## FrRb2SbTe4 in #121
DFT (r2SCAN) results
formation energy from the elements: -0.82 eV atom⁻¹

## AgAlSe2 in #160
DFT (r2SCAN) results
formation energy from the elements: -0.56 eV atom⁻¹

## D022 VAl3 in I4/mmm
DFT (r2SCAN) results
formation energy from the elements: -0.34 eV atom⁻¹
lab value: formation enthalpy = -111 kJ/mol (at 298 K, by calorimetry)

## Mn2IrNi3Ga2 in #115
DFT (PBEsol) results
formation energy from the elements: -0.30 eV atom⁻¹

## Mn2GeIn in #123
RPA@PBEsol results
remark: doubtful: it includes the strain energy of another functional's geometry
formation energy from the elements: 0.09 eV atom⁻¹

## LaSn2BiO6 in #148
DFT (r2SCAN) results
formation energy from the elements: -1.74 eV atom⁻¹

## HfReS2Se2 in #164
rVV10 results
formation energy from the elements: -0.80 eV atom⁻¹

## RhAlCu2 in #25
MS-B86bl results
remark: doubtful: it includes the strain energy of another functional's geometry
formation energy from the elements: -0.29 eV atom⁻¹

## Au6Sn5 in C2/m
hybrid DFT (HSE06) results
remark: doubtful: it includes the strain energy of another functional's geometry
formation energy from the elements: -0.05 eV atom⁻¹

## PdNiCuSn in #47
DFT (PBEsol) results
formation energy from the elements: -0.26 eV atom⁻¹

## HfTi2Ni4Sb4 in Ama2
hybrid DFT (HSE06) results
formation energy from the elements: -0.70 eV atom⁻¹

## Nb6PdGa in #200
DFT (r2SCAN) results
formation energy from the elements: -0.20 eV atom⁻¹